RhTaO4 in Cmmm by PET-OMat-S (machine-learned potential) → volume 11 A^3/atom
AlBP2 in #31, +1.6% uniaxial deformation along [001] by DFT-PBEsol → volume 16 A^3/atom
ilmenite-type CaSnO3 by DFT-HSE06 → volume 13 A^3/atom [experiment: volume 13.29 Å³/atom (diffraction)]
Ru3Ni2Al5 in P2/m by AM05 → volume 13 A^3/atom
Hf2Mn3Ir in #166, under biaxial strain of -3% in the (11-20) plane by DFT-PBEsol (remark: not the ground state; doubtful) → volume 14 A^3/atom
PdAuIn4 in P4/mmm by PET-OMat-S (machine-learned potential) → volume 24 A^3/atom
La2TiNbGe2 in #115, under biaxial strain of +2% in the (001) plane by DFT-PBEsol → volume 23 A^3/atom
Ga6AlSb7 in #119 by DFT-PBEsol → volume 29 A^3/atom
HfMo2SiC4 in #156 by SevenNet-l3i5 (machine-learned potential) (remark: doubtful: it relaxed to a cell whose proportions differ from the given one's by over 8%) → volume 13 A^3/atom
CsICl2 in #166 by DFT-HSE06 → volume 38 A^3/atom [experiment: volume 35.27 Å³/atom (diffraction)]
NaInSnF6 in #149 by DFT-HSE06 → volume 19 A^3/atom
SrAgIn in #12 by HISS → volume 28 A^3/atom
VCrIr3Mn3 in #187, -2% uniaxial deformation along [11-20] by DFT-HSE06 (remark: doubtful: the cells may differ in a second way, such as a distortion that only some of them made, so their differences needn't come from the stated change) → volume 12 A^3/atom
ScAgGa2 in P4/mmm by OFR2 → volume 17 A^3/atom
La4Cr4SeS in #12 by DFT-HSE06 (remark: not the ground state; doubtful) → volume 23 A^3/atom
cassiterite (SnO2), under biaxial strain of -0.75% in the (100) plane by DFT-r2SCAN → volume 12 A^3/atom [experiment: unstrained SnO2 (P42/mnm): volume 11.91 Å³/atom (diffraction)]
Ag3VTe4 in #215 by DFT-r2SCAN → volume 33 A^3/atom
MgAlIn2 in F222 by DFT-PBEsol → volume 22 A^3/atom
GaAsO4 in #141 by vdW-DF-cx → volume 11 A^3/atom [experiment: GaAsO4 (P3121): volume 13.61 Å³/atom (173 K, diffraction)]
Cs2LiAuF6 in #139 by DFT-r2SCAN → volume 17 A^3/atom
PbGe8Si3 in #156, P = 2 GPa by DFT-r2SCAN → volume 23 A^3/atom
SrMn2H6 in P6/mmm by DFT-HSE06 → volume 11 A^3/atom
TiP-type ZrAs in #194 by PET-OMAD-S (machine-learned potential) → volume 20 A^3/atom [experiment: volume 20.16 Å³/atom (diffraction)]
Mg2C in Fm-3m by DFT-r2SCAN → volume 13 A^3/atom